Simulation summary

At the hybrid DFT (HSE06) level, the (110) face of Sc$_3$GaO [Cmcm] (12.7 Å film) shows an electron work function of 3.09 eV.
At the OFR2 level, L10 NbIr shows a near-Fermi-level density of states (DOS, window half-width ≈ 0.4 eV) of 0.851 states/eV per atom.
At the DFT (r2SCAN) level, the point defect Ga$_\text{In}$ in HfPdIn$_2$ [P4/mmm] (1 in 16) shows a unit-cell parameter a of 3.183 Å, a cell length c of 7.575 Å, an average nearest-neighbor distance at the 13-coordinate dopant site of 3.010 Å and a relative change in mean atomic volume of -0.964 %.
At the r2SCAN+SOC level, Ti5Zn2Ga5 [C2/m] (remark: doubtful: it includes the strain energy of another functional's geometry) shows a heat of formation of -0.42 eV per atom.
According to hybrid DFT (HSE06), the point defect Sn$_\text{In}$ in Cu$_2$InBi$_2$Se$_2$O$_4$ [I4/mmm] (1 in 4) has a near-Fermi-level density of states (DOS, window half-width ≈ 0.4 eV) of 0.175 states/eV per atom.
At the hybrid DFT (HSE06) level, MgSn$_5$ [P$\bar{6}$2m] (remark: doubtful) shows a near-Fermi-level density of states (DOS, window half-width ≈ 0.4 eV) of 0.435 states/eV per atom.
According to r2SCAN+rVV10, MoVSe$_2$Te$_2$ [Pm] has a magnetization M of 0.14 μ_B/atom.
According to DFT-PBEsol, BaN3Cl [P21/m] (remark: doubtful: it relaxed to a cell whose proportions differ from the given one's by over 8%) has a computed widest band gap in the vicinity of the Fermi level of 4.048 eV and a computed energy gap between occupied and unoccupied states of 4.048 eV.
At the DFT (r2SCAN) level, Ca$_3$Hf$_2$TiIr$_3$Ga$_3$ [Imm2] shows a shear sound speed (polycrystalline) of 2.269 km s⁻¹ and a Debye temperature from elastic constants of 292.4 K.
At the HISS level, the (110) surface of CdHgTe2 [I-42d] (13.8 Å film) shows an ionization energy of 5.73 eV.
According to DFT-PBEsol, Ir$_4$Al [I4/m] (remark: without LO-TO splitting) has a highest optical phonon frequency at Γ of 290 cm⁻¹.
At the r2SCAN+SOC level, the (0001) face of Rb$_2$KAs [P6$_3$/mmc] (10.7 Å film) shows an ionization energy of 1.92 eV.
According to hybrid DFT (HSE06), the point defect Sn$_\text{Cr}$ in potassium chromite [C2/m] (1 in 8) (remark: doubtful: the run may have ended in a false, metastable or unconverged electronic or spin state) has a net μ$_{spin}$ per cell of 2 μ_B.
At the DFT (r2SCAN) level, Ta$_2$NiPd$_3$Au$_2$ [C222] shows a bulk modulus B$_0$ of 222 GPa.
According to MVS, In substituting for Sn in Zr6IrSn2 [P-62m] (1 in 6) has a near-Fermi-level density of states (DOS, window half-width ≈ 0.4 eV) of 0.843 states/eV per atom.
At the DFT (r2SCAN) level, BaSrRu$_2$O$_6$ [I$\bar{4}$2m] shows a near-Fermi-level density of states (DOS, window half-width ≈ 0.4 eV) of 0.299 states/eV per atom, a spin polarisation near the Fermi level of -67.09 % and a largest local spin magnetic moment μ$_{spin}$ of 1.272 μ_B.
At the DFT-PBEsol level, a (100)-cut slab of WMo (about 8 Å thick, with Ta for the outermost Mo) shows a near-Fermi-level density of states (DOS, window half-width ≈ 0.2 eV) of 0.882 states/eV per atom.
According to DFT (r2SCAN), the (10$\bar{1}$0) face of Sc$_3$AgIn$_2$ [P$\bar{3}$m1] (12.8 Å film) has an electron work function of 3.62 eV.
At the DFT (LDA) level, a neutral Pd-on-Cr antisite in CrPd6Sn [P4/mmm] (32-atom cell) shows a near-Fermi-level density of states (DOS, window half-width ≈ 0.4 eV) of 1.027 states/eV per atom, a spin polarisation near the Fermi level of 30.19 %, a net μ$_{spin}$ per cell of 8.464 μ_B and a largest local spin magnetic moment μ$_{spin}$ of 2.871 μ_B.
At the DFT-PBEsol level, Hf$_2$WGa$_3$ [R$\bar{3}$m] shows a near-Fermi-level density of states (DOS, window half-width ≈ 0.4 eV) of 0.527 states/eV per atom, a G$_{VRH}$ of 90.59 GPa, a polycrystalline Young's modulus (Hill) of 228.4 GPa, a second-order elastic constant C$_{11}$ of 258.5 GPa, a second-order elastic constant C$_{12}$ of 95.95 GPa and a second-order elastic constant C$_{13}$ of 108.5 GPa.
At the hybrid DFT (HSE06) level, H substituting for O (4-fold site) in Ba2BiTaO6 [C2/m] (1 in 18) shows a computed widest band gap in the vicinity of the Fermi level of 1.927 eV, a computed energy gap between occupied and unoccupied states of 1.185 eV, a net μ$_{spin}$ per cell of 1 μ_B and a largest local spin magnetic moment μ$_{spin}$ of 0.186 μ_B. As measured, Ba2BiTaO6 (R-3) has a band gap of 3.2 eV (film, 40 nm, optical absorption).
At the DFT (LDA) level, the point defect Si$_\text{Bi}$ in SrBi$_2$Al$_2$O$_7$ [R32] (1 in 8) shows a net μ$_{spin}$ per cell of 1 μ_B and a largest local spin magnetic moment μ$_{spin}$ of 0.193 μ_B.
At the mBEEF level, the point defect Te$_\text{Sb}$ in Ga$_4$N$_2$AsSb [P$\bar{4}$m2] (1 in 4) (remark: doubtful) shows a near-Fermi-level density of states (DOS, window half-width ≈ 0.4 eV) of 0.163 states/eV per atom.
At the DFT (r2SCAN) level, the (010) face of CaAs$_2$ [Pnma] (9.4 Å film) shows an ionization energy of 4.04 eV.